First-principles data

1. PtTi3Se8 (P-3m1, no. 164): HSE06+D3(BJ) electronic density of states near the Fermi level (within about 0.4 eV) 0.173 states/eV per atom
2. GaLiMg2S4 (I-42m, no. 121): GGA-PBEsol lowest optical-branch frequency at the BZ center (negative for an imaginary mode) 114.4 cm-1, average electronic part of the relative permittivity 4.506, isotropically averaged refractive index n(λ → ∞) 2.123, Δn (n_e − n_o) 0.035
3. Sr2Sb2O2S3 (C2/m, no. 12), under biaxial strain of +1.2% in the (001) plane: HSE calculated band-gap energy 1.61 eV; vs expt.: unstrained Sr2Sb2O2S3 (P21/c): band gap 2.44 eV (powder, diffuse reflectance)
4. MgCaSr2O4 (Cmmm, no. 65): r²SCAN average distance from Sr to its 6 nearest neighbors 2.463 Å